According to HSE06@PBE, PbB2GeO6 (R-3) has a calculated direct band gap of 5.647 eV.
At the PBE+D2 level, hexagonal MoSeTe (P63mc) shows a Hill shear modulus of 38.61 GPa, a Young's modulus E in the Hill approximation of 94.81 GPa, an elastic stiffness constant C11 of 158.1 GPa, an elastic stiffness constant C12 of 41.76 GPa and an elastic stiffness constant C13 of 19.90 GPa.
At the Buckingham (force field) level, anatase TiO2 ((100) biaxial strain, ε = +1.5%) shows a mean atomic volume of 12 Å³/atom. In the lab, unstrained TiO2 (I41/amd) shows a volume of 11.37 Å³/atom (298 K, diffraction).
According to PET-OMat-S (machine-learned potential), trigonal NbSiC2 (P3m1) has a compression modulus of 186 GPa.
At the LDA level, rhombohedral BiRuFe2O6 (R3) (remark: doubtful: it includes the strain energy of another functional's geometry) shows a ΔHf of -1.3 eV atom⁻¹.
At the PET-OMat-S (machine-learned potential) level, chalcopyrite LiAlTe2 shows a compression modulus of 28 GPa.
According to PBEsol, trigonal ordered Sc0.5In0.5N (P3m1) has a density ρ of 5.274 g/cm^3, a nearest-neighbor distance averaged over all atoms of 2.111 angstrom, a length of lattice vector a of 3.535 angstrom, a c-axis lattice parameter of 5.463 angstrom and an average of the 4 shortest interatomic distances from the In site of 2.157 angstrom.
According to LDA, trigonal Nb4CN3 (P3m1) has a mean atomic volume of 11 Å³/atom.